Calculations on boron phosphide (P4₂/mnm) with PBEsol yield a volume of 12 Å³ per atom. In the lab, BP (F-43m) shows a volume of 11.68 Å³/atom (diffraction).

Calculations on Y₅N (R3̄m) with r²SCAN yield a volume of 27 Å³ per atom.